DFT results

| Compound | Symmetry | Functional | Calculated band gap [eV] | experiment |
|---|---|---|---|---|
| Pb2MoO5 | C2/m | HSE | 3.78 | band gap = 4.25 eV (single crystal, optical absorption edge) |
| orthorhombic CsGaSbBr7 | No. 36 | r2SCAN+rVV10 | 2.98 | - |
| orthorhombic K2Bi2Ta2WO12 | No. 40 | HSE | 3.41 | - |
| Cs2ZnCl4 | Pnma | HSE | 6.11 | - |
| orthorhombic TlP2ON3 | No. 46 | HSE | 4.28 | - |
| rhombohedral PbBi2Po2S2 | No. 166 | HSE | 0.48 | - |
| hexagonal ThBeSi | No. 194 | r²SCAN | 0.00 | - |
| tetragonal InPS4 | No. 82 | HSE | 3.46 | band gap = 3.44 eV |
| RbGeCl3 | R3m | HSE | 3.26 | RbGeCl3 (P21/m): optical gap = 3.9 eV (powder, UV-visible absorption edge) |
| tetragonal BaSrZnN2 | No. 123 | r2SCAN+rVV10 | 0.69 | - |
| orthorhombic Ca2CdAs2 | No. 36 | GW (G₀W₀@r2SCAN) | 1.86 | band gap = 1.0 eV (UV/vis absorption) |
| orthorhombic Rb2Po2O5 | No. 46 | HSE | 3.49 | - |
| hexagonal K3Ba3SbP2 | No. 189 | HSE | 1.19 | - |
| Rb2AuNbS4 | P21/m | HSE | 2.39 | - |
| trigonal CdGa2Ge2Te2Br2 | No. 164 | G0W0 with spin-orbit coupling | 1.57 | - |
| rhombohedral thallium indium disulfide | No. 166 | an optimally tuned hybrid with spin-orbit coupling | 1.27 | TlInS2 (monoclinic layered, C2/c): band gap = 2.23 eV (300 K, optical measurements) |